Calculated properties

When LiBiSe₂ [R3̄m] is calculated with r²SCAN, the calculated smallest direct gap is 1.39 eV and the calculated band gap including spin-orbit coupling is 0.68 eV.
We ran r²SCAN on Sr₂CaMg₃Sn₄ [P4̄m2] and found that its Fermi-level DOS projected onto Sr 4d orbitals (per eV per Sr atom) is 0.25, its Fermi-level DOS projected onto Ca 3d orbitals (per eV per Ca atom) is 0.17, its Fermi-level DOS projected onto Sn 5s orbitals (per eV per Sn atom) is 0.037 and its Fermi-level DOS projected onto Sn 5p orbitals (per eV per Sn atom) is 0.48.
We ran r²SCAN on Ca3Cu2Zn2P4 [P-3m1] and found that its electron effective mass m* is 0.73 m_e.
When Sc₂GeTe₄ [C2/m] is calculated with r2SCAN+rVV10, the band-gap shift per unit pressure is -44.7 meV/GPa, the calculated slope of E_g versus the natural logarithm of volume is 1.91 eV, the calculated dE_g^dir/d ln V is 1.80 eV and the modulus of hydrostatic compression is 42.8 GPa.
When Pd7In2Ga2 [P-1] is calculated with r²SCAN, the atomic volume is 16 Å³/atom.
When CsTiVBr₆ [C2] is calculated with r2SCAN+U+rVV10 shifted to the HSE06 gap, the principal refractive index at 589 nm (axis inclined 7° to c) is 1.84, the RI at 589 nm (along b) is 1.90 and the refractive index nearly perpendicular to (100) at a wavelength of 589 nm is 1.95.
We ran r²SCAN on Ba₂Cu(BO₃)₂ [C2/m] and found that its electron DOS effective mass is 15 m_e, its effective conduction band density of states (300 K) is 1.5e+21 per cm³, its E(next same-spin CB) − E(lowest CB) is 2.55 eV, its m_h* is 8.0 m_e, its density of states effective mass of holes is 17 m_e and its hole effective density of states (Nv) at 300 K is 1.8e+21 per cm³.
We ran r²SCAN on CrMnAs₂ [Pmma] and found that its shortest Cr–As bond length is 2.57 Å and its shortest Mn–As bond length is 2.59 Å.
When La₃MnAlS₇ [P6₃] is calculated with r2SCAN shifted to the HSE06 gap, the static refractive index n(0) is 2.45, the electronic contribution to the dielectric constant is 6.00, the real part of the complex refractive index at 589 nm is 2.59, the Δn(λ → ∞) is 0.009, the refractive-index anisotropy at 589 nm is 0.001 and the Abbe value is 13.
When CaLu₂O₄ [Cmcm] is calculated with r2SCAN shifted to the HSE06 gap, the lowest photon energy with direct absorption coefficient α_dir ≥ 1 μm⁻¹ is 5.31 eV, the calculated absorption onset relative to the band gap is 0.56 eV, the lowest photon energy with direct absorption coefficient α_dir ≥ 10 μm⁻¹ is 5.80 eV, the α_dir(589 nm) is 0.00 per μm and the η_max of an ideal 0.5 μm thick solar cell (direct transitions only) is 0.0 %.
When ZrNb₂Sn [Cmcm] is calculated with r²SCAN, the density of states at the Fermi level is 0.80 per eV per atom.
We ran r2SCAN+U on YMn₃(BO₃)₄ [R3] and found that its O 2p electron count per atom (filled states) is 5.0 and its O 2p-band center vs. VBM (occupied states) is -3.90 eV.
We ran r²SCAN on Hf₄ZnPN₂ [P6̄m2] (remark: metallic, and in good metals electrons carry most of the heat) and found that its Pugh's ratio B/G is 1.50, its longitudinal speed of sound is 5.29 km/s, its v_t is 3.14 km/s, its Debye-averaged speed of sound is 3.48 km/s, its T_D is 419 K and its amorphous limit of the lattice thermal conductivity is 1.1 W m-1 K-1.
We ran r²SCAN on Pd₅Pt₆Zn [Immm] and found that its plasma frequency is 4.53 eV, its rms band velocity at the Fermi level is 2.82 ×10⁵ m/s, its interconnect figure of merit ρλ is 8.27 ×10⁻¹⁶ Ω m², its lowest plasma frequency ω_p is 4.31 eV, its maximum plasma frequency is 4.86 eV and its product of resistivity and electron mean free path along the most favourable axis is 7.21 ×10⁻¹⁶ Ω m².
We ran r²SCAN on UAu₂Si₂ [P4/nmm] and found that its calculated band gap E_g is 0.0 eV. Experiment gives UAu2Si2 (I4/mmm) a band gap of 0 eV (a metal, no gap).
We ran r²SCAN on Ca2MgGeN [P4/mmm] and found that its elastic stiffness constant C11 is 124 GPa, its elastic stiffness constant C12 is 17.7 GPa, its elastic stiffness constant C13 is 44.2 GPa, its elastic stiffness constant C33 is 150 GPa, its elastic stiffness constant C44 is 64.9 GPa and its elastic stiffness constant C66 is 37.7 GPa.
When CsICl₆ [C2/c] is calculated with r2SCAN+rVV10, the band-gap shift per unit pressure is -79.9 meV/GPa, the calculated slope of E_g versus the natural logarithm of volume is 1.11 eV, the calculated dE_g^dir/d ln V is 0.75 eV and the modulus of hydrostatic compression is 13.8 GPa.
We ran r²SCAN on Pd₂Cu₅Ag [I4/mmm] and found that its heat of formation is 0.0 eV/atom.
We ran r²SCAN on Sc2Zn3Al3 [Amm2] and found that its reflectance (λ = 450 nm) is 53 %, its reflectance (λ = 550 nm) is 60 %, its reflectance (λ = 633 nm) is 59 % and its reflectance (λ = 650 nm) is 60 %.
When Ca3SbO6 [C2/m] is calculated with r²SCAN, the net magnetic moment μ is 0.1 μ_B/atom.
We ran r²SCAN on Y12Pd6Bi [Im-3] and found that its electric field gradient (EFG) V_zz at yttrium nuclei is -4.63 ×10²¹ V/m², its asymmetry parameter η of the Y EFG tensor is 0.91, its electric field gradient (EFG) V_zz at palladium nuclei is -18.4 ×10²¹ V/m², its asymmetry parameter η of the Pd EFG tensor is 0.85, its magnitude of e²qQ/h at the Pd site is 294 MHz and its frequency of the uppermost Pd NQR line is 79.6 MHz.
We ran r2SCAN shifted to the HSE06 gap on hexagonal Tb(OH)₃ (remark: 4f levels left out) and found that its lowest photon energy with direct absorption coefficient α_dir ≥ 1 μm⁻¹ is 5.54 eV, its calculated absorption onset relative to the band gap is 0.06 eV, its lowest photon energy with direct absorption coefficient α_dir ≥ 10 μm⁻¹ is 6.59 eV, its α_dir(589 nm) is 0.00 per μm and its η_max of an ideal 0.5 μm thick solar cell (direct transitions only) is 0.0 %.
We ran r²SCAN on Ag₅Zn₆Ga [Immm] and found that its elastic stiffness constant C11 is 136 GPa, its elastic stiffness constant C12 is 100 GPa, its elastic stiffness constant C13 is 71.6 GPa, its elastic stiffness constant C22 is 99.7 GPa, its elastic stiffness constant C23 is 96.4 GPa and its elastic stiffness constant C33 is 137 GPa.
We ran r²SCAN on TbNi₁₂B₆ [R3̄m] and found that its Bader volume averaged over Tb sites is 16.1 Å^3, its Bader volume averaged over Ni sites is 10.4 Å^3 and its Bader volume averaged over B sites is 7.8 Å^3.
When CaNiAu [Imma] is calculated with r²SCAN, the colour parameter L* is 81, the a* value is 1, the CIELAB b* is 1 and the chroma in the CIE L*a*b* colour space is 2.
When LaPd₂GeP [I4mm] is calculated with r²SCAN (remark: metallic, and in good metals electrons carry most of the heat), the Pugh's ratio B/G is 2.27, the longitudinal speed of sound is 4.88 km/s, the v_t is 2.57 km/s, the Debye-averaged speed of sound is 2.88 km/s, the T_D is 324 K and the amorphous limit of the lattice thermal conductivity is 0.80 W m-1 K-1.
We ran r²SCAN on Li₂TlPuO₆ [R3] and found that its net magnetic moment μ is 0.0 μ_B/atom.
We ran r²SCAN on Sr₂Pt₂GaSn₃ [Cm] (remark: metallic, and in good metals electrons carry most of the heat) and found that its Pugh's ratio B/G is 2.16, its longitudinal speed of sound is 3.39 km/s, its v_t is 1.82 km/s, its Debye-averaged speed of sound is 2.03 km/s, its T_D is 209 K and its amorphous limit of the lattice thermal conductivity is 0.47 W m-1 K-1.
We ran r2SCAN+rVV10 on C₁₂H₁₀Cl₂HgN₄O₂ [P2/c] and found that its magnitude of e²qQ/h at the Cl site is 40.0 MHz and its frequency of the uppermost Cl NQR line is 20.0 MHz.
When Hf₂ZrCu₉ [R3̄m] is calculated with r²SCAN, the magnitude of e²qQ/h at the Zr site is 7.34 MHz and the frequency of the uppermost Zr NQR line is 2.20 MHz.
We ran r2SCAN+U+rVV10 on MnTiCl₆ [P3̄1m] and found that its splitting between the top valence band and the next same-spin band is 0.00 eV.
When La2Mg4NiPd [Amm2] is calculated with r²SCAN, the interband contribution to ε_2 at 3 eV is 9.5 and the interband contribution to ε_2 at 5 eV is 4.8.